Calculated properties

Compound	Space group	Case	Theory	Remark	Result	observed
Ga2SbB3As6	P3m1	-	rev-vdW-DF2	-	D_calc 5.810 g/cm³; average nearest-neighbor distance ⟨dNN⟩ 2.269 Å; unit-cell edge length a 3.536 Å; cell parameter along the c axis 19.62 Å; mean distance d_avg of the 6 nearest atoms from the Sb site 2.895 Å	-
hexagonal ordered Al0.5In0.5N	No. 187	-	PBE+D3(BJ)	-	cell volume per atom 17.4 Å3/atom	-
cubic gallium nitride	-	uniaxial strain ε = +2.25% along [111]	GFN1-xTB (tight binding)	-	E_strain 3.357 meV per atom; σ (uniaxial, tension positive) 3.679 GPa	-
monoclinic CrCo2NiB4	No. 6	-	r²SCAN	doubtful: it includes the strain energy of another functional's geometry	formation energy from the elements -0.27 eV atom⁻¹	-
tetragonal TiWO5	No. 107	P = 20 GPa	PBE	-	calculated minimum direct band gap 0.984 eV	-
gallium antimonide	-	-	AM05	-	cell volume per atom 28.7 Å3/atom	-
orthorhombic sodium niobate	No. 38	-	MACE-MPA-0 (machine-learned potential)	-	cell volume per atom 13.1 Å3/atom	NaNbO3 (Pbcm): volume = 11.92 Å³/atom (diffraction)
BC8 tin	-	-	rSCAN	-	density of states within about 0.2 eV of the Fermi energy 0.220 states/eV per atom	-